With PBEsol, we obtain for HgZn5Te6 (Cm, #8) (under biaxial strain of -2% in the (100) plane) a computed band gap of 0.8 eV.
Calculations on Pb4Zr2Sb2O13 (Imm2, #44) with PBE yield a computed band gap of 1.6 eV.
Calculations on LiNiOS (R3m, #160) with WC yield a computed band gap of 0.0 eV.
Calculations on HfFeGe (P-62m, #189) with RPBE yield a computed band gap of 0.0 eV.
Calculations on TiO2 (Pbcn) (on the lattice of SnO2) with r2SCAN yield a computed band gap of 2.5 eV. Experiment gives TiO2 (Pbcn) a band gap of 3.18 eV (powder, nanostructure, valence-loss EELS and UV-VIS diffuse reflectance).
Calculations on SnSiGe2 (P3m1, #156) (uniaxial [11-20] strain of +2.4%) with PBE yield a computed band gap of 0.0 eV.
Calculations on a nanosheet of CrNbSe4 (-1.2% in-plane biaxial strain) with HSE06 yield a computed band gap of 0.0 eV.
Calculations on cubic PbTiO3 (Pm-3m) (started as Pm-3m) with PBE yield a computed band gap of 1.5 eV.